PBEsol+D3 predicts that copper(111) surface [Fm-3m] (10.5 Å slab) has a work function of 4.58 eV. Measurements on it find a work function of 4.94 eV (fcc, (111) face, photoemission spectral width with He I).

PBEsol predicts that a (11-20) film of NiCu (about 7 Å thick ({110} on the underlying cubic axes), with Ag for the outermost Cu) has a work function of 4.43 eV.

PBEsol predicts that the (001) surface of CoPt [Pmma] (9.1 Å film) has a work function of 5.39 eV.

LDA predicts that NiCoAs2(11-20) surface [P-3m1] (7.2 Å slab) has a work function of 5.22 eV.

PBEsol predicts that a thin film exposing the (100) face of ordered NiGe0.5Si0.5 (thickness of about 9 Å, with substitution of the outermost Ge by Pt) has a work function of 5.11 eV.

PBE gives WNbSi4(010) surface [P21/m] (9.1 Å slab) a work function of 4.27 eV.

PBEsol gives CoW2B2(100) surface [Immm] (4.7 Å slab) a work function of 4.67 eV.

LDA predicts that the (10-10) surface of MnPdTe2 [P-3m1] (7.1 Å film) has a work function of 4.90 eV.

r²SCAN+rVV10 predicts that a thin film exposing the (010) face of MoWNb (~9 Å thick, indexed on the ordered crystal's axes, outermost Mo replaced by Ta) has a work function of 4.89 eV.

PBEsol gives NiAs-type nickel bismuthide(11-20) surface (8.2 Å slab) a work function of 4.37 eV.

revPBE predicts that GaW4S8(001) surface [F-43m] (4.9 Å slab) has a work function of 4.34 eV.

PBEsol predicts that FeSi-type chromium monosilicide(001) surface (9.1 Å slab) (remark: doubtful) has a work function of 4.44 eV. As measured, CrSi (P213) has a work function of 3.47 eV (298 K).

r²SCAN+SOC predicts that Ru2ThB2(001) surface [Fddd] (10.0 Å slab) has a work function of 3.19 eV.

PBE predicts that a (110) film of TiTaSi4 (about 8 Å thick (on the ordered crystal's own axes)) has a work function of 4.33 eV.

PBE gives a thin film exposing the (100) face of ordered W0.5Mo0.5Si2 (~8 Å thick ({001} of the parent tetragonal lattice), outermost Si replaced by Ge) a work function of 4.41 eV.

r2SCAN gives PtRu2(110) surface [C2/m] (7.8 Å slab) a work function of 4.63 eV.

PBE predicts that a thin film exposing the (10-10) face of Mo3TaN4 (thickness of about 7 Å, with substitution of the outermost N by P) has a work function of 5.10 eV.

PBE predicts that NaCl-type tin arsenide(001) surface (11.4 Å slab) has a work function of 4.54 eV.

rVV10 gives tantalum(001) surface [Im-3m] (4.9 Å slab) a work function of 4.02 eV. Measurements on it find a work function of 4.15 eV (single crystal, (001) face).

LDA predicts that MoVN2(10-10) surface [P-3m1] (4.8 Å slab) has a work function of 4.76 eV.

LDA gives a thin film exposing the (001) face of GaAu (thickness of about 13 Å, with substitution of the outermost Ga by Al) a work function of 4.35 eV.

PW91 gives tetragonal Cu3Ba2YO6(101) surface (3.7 Å slab) a work function of 4.06 eV.

PBE+D3(BJ) predicts that a sheet of 1T-TiSe2 [P-3m1] (4 layers) has a work function of 5.34 eV.

PBEsol predicts that WC-type tantalum carbide(11-20) surface (9.1 Å slab) has a work function of 4.17 eV. In experiments on TaC (Fm-3m), the work function is 3.93 eV (298 K).

LDA predicts that a thin film exposing the (100) face of manganese phosphide (thickness of about 8 Å, with substitution of the outermost P by Te) has a work function of 4.63 eV.

r2SCAN predicts that a thin film exposing the (001) face of thorium mononitride (thickness of about 13 Å, with substitution of the outermost Th by Hf) (remark: doubtful) has a work function of 2.57 eV.

PBEsol predicts that a nanosheet of Ge2P2Te [P-3m1] (1L) has a work function of 5.02 eV.

PBE+D3(BJ) gives the (101) surface of CuO [P42/mmc] (5.1 Å film) a work function of 5.54 eV. In the lab, CuO (C2/c) shows a work function of 5.34 eV (photoelectric threshold of semiconductor, surface possibly not fully clean).

PBEsol predicts that Sn2CuCo(10-10) surface [P-3m1] (3.4 Å slab) has a work function of 4.54 eV.

PBE predicts that VTa2Si6(001) surface [C222] (13.0 Å slab) has a work function of 4.04 eV.

PBEsol gives AgCoSb2(10-10) surface [P-3m1] (13.9 Å slab) a work function of 4.56 eV.

PBEsol gives ordered PtGe0.5Si0.5(100) surface [Pmma] (9.8 Å slab) (remark: doubtful) a work function of 4.91 eV.